Computed values

formula	symmetry	case	functional	result	measured
Sc2In4O9	P-3c1	(0001) surface	DFT-r2SCAN	surface energy 1.4 J/m2	-
tetragonal Ti<sub>8</sub>N<sub>5</sub>	P-4m2	-	DFT-r2SCAN	volume 12 Å³/atom	-
Ba(O2)2	P-1	-	PBE0, of the electrons alone, at long wavelengths	birefringence 0.098; refractive index 1.579	-
monoclinic Pd<sub>5</sub>Te<sub>6</sub>(131) surface	C2/m	-	r2SCAN+rVV10	surface energy 0.5 J/m2	-
ilmenite TiCdO<sub>3</sub>	-	-	DFT-HSE06	lattice thermal conductivity in its best direction at 300 K by the Boltzmann equation in HSE06 5.91 W/(m K)	-
A-Nd<sub>2</sub>O<sub>3</sub>(10-11) surface	-	-	r2SCAN+rVV10	surface energy 1.4 J/m2	-
rhombohedral BiAlB<sub>2</sub>O<sub>6</sub>	R-3	-	DFT-r2SCAN	shear modulus 81 GPa; Young's modulus 210 GPa	-
YInO3	P63cm	-	DFT-HSE06	volume 14 Å³/atom	volume = 13.86 Å³/atom (diffraction)